First-principles data

Within DFT-PBEsol, Pt5W [#189] (+2% uniaxial strain along [1-100]) is found to have a volume of 15.1 Å3/atom.
Ga2Ni3Ba [#191] was studied in MACE-MPA-0 (machine-learned potential) (remark: without LO-TO splitting), where its top zone-centre optical mode equals 179 1/cm.
Al4P3Sb [P3m1] (on the lattice of Ga4P3Sb) was studied in PBE0-1/3, where its calculated VBM–CBM gap equals 1.98 eV.
RhHgF6 [#148] was studied in N12, where its near-Fermi-level density of states (DOS, window half-width ≈ 0.2 eV) equals 0.801 states/eV per atom, its spin polarization P close to the Fermi level equals -94.79 % and its maximum local spin moment equals 0.644 μB.
Within hybrid DFT (HSE06), PbZnAg2S4 [#82] (-0.5% biaxial strain in the (001) plane) is found to have a volume of 23.9 Å3/atom.
SnZr2Pb3O9 [#156] was studied in SevenNet-0+D3(BJ) (machine-learned potential), where its wavenumber of the lowest-lying optical phonon at the Brillouin zone centre (negative if imaginary) equals -48.63 1/cm.
Within r²SCAN+SOC, CuRhHf4 [#123] is found to have an E_form of -0.40 eV per atom.
Within DFT (r2SCAN), Sr5N2S2 [#12] is found to have a m_h* (harmonic average over directions) of 2.302 m₀.
Within r²SCAN+D3(BJ), MoNb3S5Se3 [#156] (remark: without LO-TO splitting) is found to have a top zone-centre optical mode of 438 1/cm.
Within PET-OMat-S (machine-learned potential), VCuCdO4 [#8] is found to have a bulk modulus K of 114 GPa.
B2AsSb [R3m] (-1.5% uniaxial strain along [1-100]) was studied in DFT (r2SCAN), where its wavenumber of the lowest-lying optical phonon at the Brillouin zone centre (negative if imaginary) equals 116.1 1/cm, its mean phonon thermal conductivity κ_ph at a temperature of 300 K equals 310.5 W/(m K), its basal-plane (⊥ c) lattice thermal conductivity at T = 300 K equals 364.4 W/(m K), its lattice thermal conductivity κ_L along c at 300 K equals 202.8 W/(m K) and its lattice thermal conductivity (κ_xx + κ_yy + κ_zz)/3 at 300 K with one isotope per element equals 405.0 W/(m K).
Within BLYP, AuNi4Hf [#216] is found to have an E_form of -0.42 eV per atom.
Within rVV10, BiSb3S4Te2 [#8] (+2% uniaxial strain along [010], other dimensions held) is found to have a total energy per atom referenced to zero strain of 2.967 meV atom⁻¹ and a uniaxial stress (+ tensile, − compressive) of 1.633 GPa.
Within DFT (r2SCAN), RhNiF6 [#148] (+1.2% biaxial strain in the (0001) plane) is found to have a volume of 11.9 Å3/atom.
AgMnSc2C [#123] (+1.5% uniaxial strain along [001], other dimensions held) was studied in PBEsol+DMFT, where its highest long-lived on-site d-electron moment in the paramagnetic (PM) phase equals 2.722 μB and its max. instantaneous d moment equals 3.090 μB.
SnMnBa [#129] was studied in DFT-PBEsol, where its G_VRH equals 20.82 GPa, its E_VRH equals 51.88 GPa, its frequency of the highest optical mode at Γ in the computed cell equals 179.1 1/cm, its maximum local spin moment equals 3.835 μB, its ν_VRH equals 0.246 and its longitudinal wave speed c_L in a polycrystal equals 3.223 km s⁻¹.
Within HISS, Cd2PtAg [Pmmm] is found to have a near-Fermi-level density of states (DOS, window half-width ≈ 0.2 eV) of 0.264 states/eV per atom and a mean Fermi velocity ⟨v_F⟩ of 11.73 10⁵ m/s.
Within optB88-vdW, PtSnTiSe6 [#149] (at 3 GPa) is found to have a volume of 23.0 Å3/atom.
Within DFT-PBEsol, Ti3NbSi4 [#6] is found to have an elastic Debye temperature θ_D of 625.0 K.
GeS2 [#152] (+1.5% biaxial strain in the (0001) plane) was studied in DFT (r2SCAN), where its wavenumber of the lowest-lying optical phonon at the Brillouin zone centre (negative if imaginary) equals 48.56 1/cm.
TaSe2 [#194] was studied in DFT (r2SCAN), where its volume equals 25.7 Å3/atom. Experiment gives it a volume of 21.58 Å³/atom (diffraction).
In9Al3Ru4 [#1] (-1.2% biaxial strain in the (001) plane) was studied in DFT-PBEsol, where its volume equals 20.3 Å3/atom.
Within DFT (r2SCAN), C16 Zr2Ni [I4/mcm] is found to have a calculated density of 7.296 g cm⁻³, an avg. NN distance r_NN of 2.708 Å, a cell length a of 6.471 Å, a unit cell dimension c of 5.242 Å and a mean distance between the zirconium site and the 15 closest atoms of 3.153 Å. Experiment gives Zr2Ni (I4/mcm) a density of 7.234 g/cm³ (single crystal, 293 K) and a = 6.49, c = 5.27 Å (CuAl2 type).
InAlPAs [R3m] was studied in SevenNet-l3i5 (machine-learned potential), where its wavenumber of the lowest-lying optical phonon at the Brillouin zone centre (negative if imaginary) equals 55.72 1/cm.
Al3Ni [#12] was studied in DFT-PBEsol, where its near-Fermi-level density of states (DOS, window half-width ≈ 0.2 eV) equals 0.474 states/eV per atom and its mean Fermi velocity ⟨v_F⟩ equals 6.616 10⁵ m/s.
Within PET-MAD-S 1.6+D3(BJ) (machine-learned potential), Mg4KPAs2 [#123] is found to have an elastic modulus C44 of 5.92 GPa and a ν_VRH of 0.259.
Cd2AsI [#122] was studied in DFT (r2SCAN), where its m_h* (harmonic average over directions) equals 0.625 m₀.
Within DFT-PBEsol, antiperovskite InSc3N is found to have a volume of 17.2 Å3/atom. Experiment gives it a volume of 17.60 Å³/atom (diffraction).
Al3CuNiPt [#156] (+1.2% uniaxial strain along [1-100]) was studied in hybrid DFT (HSE06) (remark: doubtful), where its total energy per atom referenced to zero strain equals 0.988 meV atom⁻¹.
Within DFT (r2SCAN), Cs3ScF6 [I4/m] is found to have a calculated density of 4.226 g cm⁻³, an avg. NN distance r_NN of 2.310 Å, a cell length a of 6.679 Å, a unit cell dimension c of 9.824 Å and an average distance d_avg from Cs to the 6 nearest atoms of 3.054 Å.
PtBa4P [#10] (+1% biaxial strain in the (010) plane, other dimensions held) was studied in DFT (LDA), where its near-Fermi-level density of states (DOS, window half-width ≈ 0.2 eV) equals 0.702 states/eV per atom.
Within PET-OMat-S (machine-learned potential), Al2AuAgO4 [#187] (+1% uniaxial strain along [0001]) is found to have a total energy per atom referenced to zero strain of 1.506 meV atom⁻¹ and a uniaxial stress (+ tensile, − compressive) of 4.150 GPa.